First-principles data

At the GGA-PBEsol level, InAl$_4$P$_5$ [R3m] shows a formation energy of -0.48 eV per atom. According to HSE06@PBE, a 2D sheet of BiSbSe$_2$Te has an ionization potential of 5.92 eV. At the GGA-PBE level, MoReSn$_2$S$_8$ [P3m1] (biaxial ε$_∥$ = -3%, (0001) plane) shows a density of states within about 0.4 eV of the Fermi level of 0.300 states/eV per atom. At the HSE06@PBE level, Mg2SSe [P3m1] shows a calculated band gap of 3.67 eV. At the GGA-PBE level, K$_2$ScTa$_2$O$_8$ [P4/mmm] shows a formation energy of -2.31 eV per atom. At the SevenNet-0 (machine-learned potential) level, CuScGaC2 [P-4m2] shows a volume of 13.4 Å³ per atom. According to EAM (force field), Fe7W [Im-3m] (remark: without LO-TO splitting) has a highest zone-center phonon frequency of 324 cm⁻¹. At the GGA-PBE level, delafossite PdCoO2 [R-3m] shows a volume of 10.6 Å³ per atom. According to PET-OMat-S+D3(BJ) (machine-learned potential), InAlP$_2$ [P$\bar{4}$m2] (uniaxial strain ε = +0.8% along [001]) has an energy relative to the unstrained cell of 0.291 meV/atom and a uniaxial stress, positive in tension of 0.517 GPa. At the SevenNet-0 (machine-learned potential) level, Rb$_3$PBr$_6$ [Fm$\bar{3}$m] shows a formation energy of -1.20 eV per atom. According to GGA-PBEsol, MgZnO$_2$ [R$\bar{3}$m] (uniaxial strain ε = -2.4% along [1$\bar{1}$00]) has an energy relative to the unstrained cell of 4.552 meV/atom and a uniaxial stress, positive in tension of -6.222 GPa. In the lab, Si0.5Ge0.5 (alloy, amorphous) shows an optical gap of 1.43 eV (film, hydrogenated a-Si,Ge:H, about 50 at.% Ge, magnetron sputtered, Tauc plot). According to GW (G₀W₀@PBE), SiGe [Cm] (at 1.5 GPa) has a calculated band gap of 0.92 eV. At the MACE-MPA-0 (machine-learned potential) level, K$_2$LaNdO$_4$ [I$\bar{4}$m2] shows a lowest optical phonon at the zone centre (negative if imaginary) of -115.0 cm⁻¹. At the r²SCAN level, GeBiSbTe4 [C2/m] (-1% biaxial strain in the (010) plane) shows a volume of 30.4 Å³ per atom. When unstrained La2CrO6 (C2/c) is measured, the band gap is 2.39 eV (powder, diffuse reflectance absorption edge). According to GGA-PBE, La$_2$CrO$_6$ [I$\bar{4}$2m] (-1.5% (001) biaxial strain, out-of-plane dimension fixed) has a calculated smallest direct gap of 2.446 eV. At the GGA-PBE level, In3Sn2 [Fmmm] (+2.4% biaxial strain in the (001) plane) shows a calculated band gap of 0.00 eV.